DFT results

## wurtzite TeZn
MACE-MPA-0+D3(BJ) (machine-learned potential) results
V/N: 28.7 Å3/atom
experiment: volume 27.59 Å³/atom (diffraction)